In experiments on In2Te3 (α, cubic, F-43m), the band gap is 1.02 eV. Calculations on In2Te3 (Fmm2) with HSE06+D3(BJ) yield a calculated bandgap energy of 0.30 eV. With PBEsol, we obtain for NaBaVF6 (P312) a cell volume per atom of 16.4 A^3/atom. With PBEsol, we obtain for Ba2SrCaSe3S (C2/m) (C2/m-type order, 42% pairs of dissimilar atoms) a cell volume per atom of 30.4 A^3/atom. Experimentally, Li (Im-3m) has a volume of 21.61 Å³/atom (293 K, diffraction). Calculations on body-centered cubic lithium with HSE06 yield a cell volume per atom of 20.6 A^3/atom. Calculations on Cu3In2 (C2/m) with PET-OMAD-S (machine-learned potential) yield a softest optical mode frequency at q = 0 (negative if unstable) of 42.72 cm⁻¹. With r2SCAN, we obtain for anti-ThCr2Si2-type Gd2BiO2 ((001)-plane biaxial strain: -1%) a cell volume per atom of 20.6 A^3/atom. Calculations on CdPt4PdSb (P4/mmm) with TM yield an electronic DOS in a window of about ±0.2 eV centered on the Fermi energy of 0.374 states/eV per atom. Calculations on Ag4ZnCdO8 (F-43m) with SevenNet-l3i5 (machine-learned potential) (remark: without LO-TO splitting) yield a highest optical phonon frequency at Γ of 504 cm⁻¹. Measurements on FePd3 (Cu3Au type, Pm-3m) find a saturation moment per atom of 1.1 μB (atomically ordered, low temperature). Calculations on FePd3 (Pmmn) (spin spiral, turn angle 90°) with PBEsol yield a net spin moment of 0.00 μB/atom. With r2SCAN, we obtain for Cd2CrAl3O8 (R-3m) a cell volume per atom of 10.7 A^3/atom. With MS2, we obtain for In3AuSb4 (P4/mmm) an electronic DOS in a window of about ±0.2 eV centered on the Fermi energy of 0.529 states/eV per atom. With EAM (force field), we obtain for TiCo3Pt5 (Imm2) an incompressibility of 251 GPa.